Computed values

- tetragonal intermetallic Ba2SrSc (space group P4mm): LDA density of states within about 0.2 eV of the Fermi level 1.379 states/eV per atom, mean Fermi velocity 2.159 10⁵ m/s
- orthorhombic barium peroxide (space group Immm): mBEEF volume 19 Å³ per atom [observed: BaO2 (I4/mmm): volume 16.52 Å³/atom (diffraction)]
- tetragonal intermetallic Ti3WZn2 (space group P4/mmm): PBEsol volume 15 Å³ per atom
- orthorhombic Nb3Fe3Ni3InGa2 (space group Imm2): MS-B86bl (remark: doubtful: it includes the strain energy of another functional's geometry) energy of formation -0.3 eV per atom
- rhombohedral aluminum cobalt fluoride (AlCoF6) (space group R-3): PBEsol+SOC net moment 0.5 μB per atom
- monoclinic MoZr2Se3Te3 (space group Cm): PBEsol (remark: not the ground state) net moment 0.2 μB per atom
- rhombohedral NaNCO (space group R-3): SevenNet-0 (machine-learned potential) energy of formation -0.2 eV per atom
- InGaAl2N4 (space group I-42m), -2.4% biaxial strain in the (001) plane: PET-OMat-S (machine-learned potential) energy relative to the unstrained cell 10.69 meV/atom, mean in-plane stress, positive in tension -6.082 GPa
- Cd5MgSe4Te2 (space group P3m1): r²SCAN (remark: without LO-TO splitting) top optical phonon 291 cm⁻¹
- Sc3CdGa2 (space group P4/mmm): GAM density of states within about 0.2 eV of the Fermi level 0.645 states/eV per atom
- hexagonal lanthanum thallium oxide (LaTlO3) (space group P63/mmc): PBEsol bulk modulus 125 GPa
- In3AlO6 (space group R-3): r²SCAN volume 12 Å³ per atom
- tetragonal silver zinc tin sulfide (space group I-42m), biaxially strained by +1% in the (110) plane: HSE06 lattice constant a 5.521 Å, lattice constant c 12.34 Å, density 4.664 g/cm³, mean distance to the nearest neighbour 2.433 Å, shortest distance from Ag to its first shell of neighbours 2.577 Å, longest distance from Ag to its first shell of neighbours 2.584 Å [observed: unstrained Ag2ZnSnS4 (pirquitasite, I-4): density 4.822 g/cm³ (X-ray density, natural mineral); unstrained Ag2ZnSnS4 (pirquitasite, stannite type, I-42m): a = 5.786, c = 10.829 Å]
- cubic strontium gold phosphide (Sr2AuP) (space group Fm-3m): PET-OMAD-S (machine-learned potential) (remark: without LO-TO splitting) top optical phonon 157 cm⁻¹
- H (space group P63/mmc), at 2 GPa: LDA calculated smallest direct gap 5.876 eV [observed: H2 (solid, P63/mmc) at ambient pressure: band gap 15.0 eV (solid molecular hydrogen)]
- orthorhombic Ag2SnSSe2 (space group Cmc21): PET-OMat-S (machine-learned potential) shear modulus (Hill average) 12.20 GPa, Young's modulus (Hill average) 33.37 GPa, Poisson's ratio (Hill average) 0.368, longitudinal speed of sound in a polycrystal 3.319 km/s, transverse speed of sound in a polycrystal 1.516 km/s, elastic Debye temperature 168.9 K
- rhombohedral Pb3SnS3Se (space group R3m): optB88-vdW energy of formation -0.7 eV per atom
- monoclinic HfZrGe2O8 (space group Cm): PBEsol transverse speed of sound in a polycrystal 3.137 km/s, elastic Debye temperature 455.5 K
- orthorhombic germanium(II) oxide (space group Imm2), under an applied pressure of 2 GPa: LDA calculated smallest direct gap 1.897 eV
- NaScAg2Cl6 (space group R3), +1.5% biaxial strain in the (0001) plane: HSE06 calculated band gap 4.4 eV
- orthorhombic iridium tungsten oxide (IrW3O8) (space group Immm): optB86b-vdW (remark: doubtful: it includes the strain energy of another functional's geometry) energy of formation -1.8 eV per atom
- trigonal InGeSbI6 (space group P312): vdW-DF2 volume 45 Å³ per atom
- monoclinic strontium calcium oxide (SrCaO4) (space group C2): DD-RSH-CAM calculated smallest direct gap 8.172 eV
- cubic gold (space group Fm-3m), biaxially strained by +1.5% in the (111) plane: r²SCAN+rVV10 volume 17 Å³ per atom [observed: unstrained Au (Fm-3m): volume 16.96 Å³/atom (diffraction)]
- cubic intermetallic CuGaAl (space group F-43m): HSE06 elastic constant C44 58.93 GPa, Poisson's ratio (Hill average) 0.283, longitudinal speed of sound in a polycrystal 5.271 km/s, transverse speed of sound in a polycrystal 2.899 km/s, elastic Debye temperature 382.6 K
- RuPdNi2 (space group P4/mmm): PBEsol elastic constant C13 216.5 GPa, elastic constant C33 303.6 GPa, elastic constant C44 153.1 GPa, Poisson's ratio (Hill average) 0.322, longitudinal speed of sound in a polycrystal 5.899 km/s, transverse speed of sound in a polycrystal 3.020 km/s
- cubic zirconium rhodium arsenide (ZrRhAs) (space group F-43m): PET-OMAD-S+D3(BJ) (machine-learned potential) shear modulus (Hill average) 64.57 GPa, Young's modulus (Hill average) 173.1 GPa, elastic constant C11 246.4 GPa, elastic constant C12 148.6 GPa, elastic constant C44 77.79 GPa, Poisson's ratio (Hill average) 0.341
- Sr2LaHfO6 (space group C2/m): LDA (remark: doubtful: it includes the strain energy of another functional's geometry) energy of formation -3.3 eV per atom
- Al4GaP3Se3 (space group Pmm2): HSE06 calculated band gap 1.8 eV
- monoclinic barium strontium calcium phosphide (BaSrCa4P4) (space group C2/m): AM05 highest zone-centre vibration of the computed cell 263.9 cm⁻¹
- SnCdSeTe (space group Pmc21), on the lattice of SnGeSeTe: rVV10 mean distance to the nearest neighbour 2.839 Å, mean distance from the Cd site to its 3 nearest neighbours 2.832 Å
- cubic silver copper antimonide (AgCuSb) (space group F-43m), -4.5% biaxial (001) strain at constant perpendicular cell length: PBEsol (remark: without LO-TO splitting) top optical phonon 228 cm⁻¹